Calculated properties

GGA-PBEsol predicts that wurtzite-derived Zn2SbN3 in Cmc21 (remark: doubtful: the gap is so narrow that the bands may be inverted) has an effective mass of electrons of 0.04 m_0.
r2SCAN meta-GGA predicts that CoLaGeP in P4/nmm, No. 129 has a formation enthalpy of -0.83 eV/atom.
MS2 gives W4BC in P2/c, No. 13 (superlattice with 1/1 periodicity) (remark: doubtful: it includes the strain energy of another functional's geometry) a formation enthalpy of 0.00 eV/atom.
r²SCAN+rVV10 gives a sheet of CaTlSCl (two layers, parallel, Tl over S) a bilayer binding energy of 0.177 J/m².
PET-MAD-S 1.6 (machine-learned potential) gives ordered In2Te0.5S0.5 in Cm, No. 8 (superlattice with 1/1 periodicity) a VRH shear modulus G of 15.61 GPa, an E_Hill of 40.44 GPa, a frequency of the highest optical mode at Γ in the computed cell of 209.3 cm-1, a polycrystalline Poisson's ratio ν (Hill average) of 0.295, a longitudinal acoustic velocity (polycrystalline average) of 2.965 km/s and a speed of sound (shear waves, polycrystal) of 1.599 km/s.
SG4 predicts that WHfSi in Pnma, No. 62 has a formation enthalpy of -0.72 eV/atom.
HSE06 hybrid DFT gives Pt3Ni3Ti4 in C2/m, No. 12 (superlattice with 2/2 periodicity) a N(E) within ~0.4 eV of EF of 0.381 states/eV per atom.
In experiments on VB (Cmcm), the band gap is 0 eV (metallic, no gap). LAK gives CrB-type vanadium monoboride in Cmcm, No. 63 a computed band gap of 0.00 eV.
When CrO2 (P42/mnm) is measured, the formation enthalpy is -599 kJ/mol (298 K, thermochemical tables). r²SCAN+rVV10 gives chromium dioxide in R3m, No. 160 a formation enthalpy of -1.79 eV/atom.
PET-OMat-S (machine-learned potential) predicts that RbFe2Se2 in I4/mmm, No. 139 has a formation enthalpy of -0.46 eV/atom.
HSE06 hybrid DFT gives ordered YZn0.5Mg0.5 in P4/mmm, No. 123 a N(E) within ~0.4 eV of EF of 0.694 states/eV per atom.
PBEsol+SOC predicts that PdErAsP in P4/nmm, No. 129 has a N(E) within ~0.4 eV of EF of 1.613 states/eV per atom, a maximum local spin moment of 2.388 Bohr magnetons and a magnitude of the largest atomic orbital magnetic moment of 3.156 Bohr magnetons.